Calculated properties

crystal  symmetry  case  measured  functional  remark  result
CsAuH2  P4/mmm  -  -  hybrid DFT (HSE06)  -  calculated direct band gap 3.68 eV
LiSiON  P42/m  -  -  DFT (r2SCAN)  -  area-averaged γ of the equilibrium crystal shape (ECS) 0.83 J/m^2; surface area fraction of the dominant form on the equilibrium crystal shape 80 %; flatness of the Wulff polyhedron 1; elongation of the Wulff shape 2.31; sphericity (Wulff construction) 0.78; formation energy at a particle size of 5 nm -1.929 eV atom⁻¹
CaYCuI6  C2  -  -  r²SCAN+rVV10  -  calculated band gap 2.0 eV
RbZnF3  P63/mmc  -  -  DFT (r2SCAN)  -  ΔHf -2.8 eV atom⁻¹
(01-15)-oriented PbCd2Br6 surface  R-3m  -  -  r²SCAN+rVV10  perhaps lowered by a distortion  γ_surf 0.2 J/m^2
(001)-oriented Cu3Ga surface  Pmmn  -  -  RPBE  relaxed again to a volume 8% larger than its try's  DFT-RPBE adsorption energy E_ads of H -0.05 eV; E_ads of CH3 (RPBE) 1.11 eV; RPBE adsorption energy difference ΔE_H − ΔE_CH3 -1.16 eV
(001)-oriented NaTa3N5 surface  Cmcm  -  -  DFT-PBE  -  γ_surf 1.1 J/m^2
H2N–Si(NH)–CH2–Si–F surface dimer at a strain of +0.5%  -  -  -  r²SCAN ΔSCF with a full core hole  -  Si 2p core-level shift of the left atom 1.12 eV; Si 2p chemical shift for the right-hand atom 1.46 eV
Nd2Ta2O7Cl2  C2/m  -  -  DFT (r2SCAN)  no self-trapped carrier was found  electron self-trapping energy 0.00 eV
TaTeSe  R3m  -  -  optB86b-vdW  -  crystal density 8.78 g/cc; energy above the lowest-energy combination of other phases 32 meV atom⁻¹; total density of states (TDOS) at EF 0.98 per eV per atom
ScZr2W6  P-3m1  (0001) surface  -  DFT (r2SCAN)  -  γ_surf 2.7 J/m^2
BeB2O4  I-42d  -  -  DFT (r2SCAN)  -  crystal density 3.42 g/cc; E_coh 6.52 eV atom⁻¹
BaZnCl4  Pnna  -  BaZnCl4 (Pbcn): volume = 28.37 Å³/atom (diffraction)  r²SCAN+rVV10  -  mean atomic volume 28 Å^3/atom
lead iodide  P63/mmc  -  PbI2 (R-3m): volume = 41.84 Å³/atom (diffraction)  r²SCAN+rVV10  -  mean atomic volume 42 Å^3/atom
SrYS2  R-3m  compare: mixture  -  PBEsol against the same mixture  -  formation energy with respect to competing phases (PBEsol) 21 meV atom⁻¹
LaRh2Ge2  I4/mmm  -  -  DFT (r2SCAN)  -  mean atomic volume 19 Å^3/atom
PbHg(BO3)2  R-3  (10-14) surface  -  HSE06, with the vacuum from r²SCAN+rVV10  -  HSE06 depth of the valence band maximum below the vacuum level 7.90 eV; HSE06 electron affinity 5.77 eV
(111)-oriented Mg2Pt surface  Fddd  -  -  DFT (r2SCAN)  -  workfunction 3.6 eV
In2Te5(I)  Cc  -  In2Te5 (C2/c): volume = 35.19 Å³/atom (diffraction)  r²SCAN+rVV10  -  mean atomic volume 35 Å^3/atom
potassium hexafluoroplumbate  P-3m1  -  -  hybrid DFT (HSE06)  -  calculated band gap 5.5 eV
ThGeS  P4/nmm  (001) surface  -  DFT (r2SCAN)  -  γ_surf 0.5 J/m^2
monoclinic Dy2O3  C2/m  -  -  r²SCAN, with faces that a learned potential relaxed and DFT didn't  -  formation energy of a 5 nm nanoparticle from MLIP-relaxed slabs (no DFT relaxation) -3.756 eV atom⁻¹
La3YSb2  P-4m2  -  -  r²SCAN+rVV10  -  maximum local moment m_max 0.16 μ_B; magnetization 0.03 T; energy advantage of parallel spin alignment over the best alternative arrangement 3 meV per magnetic atom
RbBaH3  P4/nmm  -  -  DFT (r2SCAN)  -  ΔHf -0.4 eV atom⁻¹